As measured, Ba2TiO4 (P21/c) has a formation enthalpy of -2243 kJ/mol. We ran PBE on Ba2TiO4 in C2/m and found that its formation energy is -3.02 eV per atom. We ran r²SCAN+rVV10 on Ba2Ca(BO3)2 in C2/m and found that its computed least direct gap is 4.83 eV. When Cd$_{3}$Mn$_{3}$As$_{2}$Te$_{3}$ in Imm2 is calculated with r²SCAN+rVV10, the volume is 28.1 Å³ per atom. We ran HSEsol on BiNaCs$_{2}$ in P6$_{3}$/mmc and found that its volume is 45.9 Å³ per atom. We ran PBE on CsB$_{2}$F$_{7}$ in C2 and found that its computed least direct gap is 7.74 eV. When TeSeO6 in R-3 is calculated with r2SCAN, the volume is 10.4 Å³ per atom. We ran r²SCAN+D4 on H$_{3}$P$_{2}$OI$_{3}$ in P1 and found that its formation energy is -0.33 eV per atom. We ran r2SCAN on Ti2Rh6B in Fm-3m and found that its volume is 13.4 Å³ per atom. We ran r²SCAN+U on CrVBO7 in P1 and found that its density is 2.31 g/cm³. When In$_{2}$CaS$_{4}$ in P$\bar{3}$m1 is calculated with HSE06, the net magnetic moment is 0.00 μB per atom. When Ti$_{3}$PO$_{2}$ in Cmcm is calculated with PBE, the computed band gap is 0.00 eV. When CoCs$_{2}$SiO$_{4}$ in I$\bar{4}$ is calculated with PBE, the formation energy is -1.82 eV per atom.